Calculated properties

At the LDA level, tin(II) oxide (#36) shows a volume per atom of 16.9 Å^3/atom. Experiment gives it a volume of 19.88 Å³/atom (diffraction).
At the EAM (force field) level, ReW3 (#223) shows a volume per atom of 15.6 Å^3/atom.
According to PBEsol, AlN (F-43m) (+2.4% uniaxial strain along [111]) has a volume per atom of 10.7 Å^3/atom. As measured, unstrained AlN (P63mc) has a volume of 10.43 Å³/atom (diffraction).
According to PBEsol, LaSb2AlO6 (#146) (at 7.5 GPa) has a volume per atom of 12.8 Å^3/atom.